crystal & space group & expt. & functional & result \\
\hline
BiMnO$_3$ & R3m, no. 160 & BiMnO3 (monoclinic distorted perovskite, C2/c): saturation moment per atom = 0.72 μB (ceramic, 5 K, magnetometry) & MS-B86bl & magnetic moment 0.80 μB/atom \\
LuGaH$_4$F$_2$ & I4/mmm, no. 139 & - & TASK & theoretical band gap 3.77 eV \\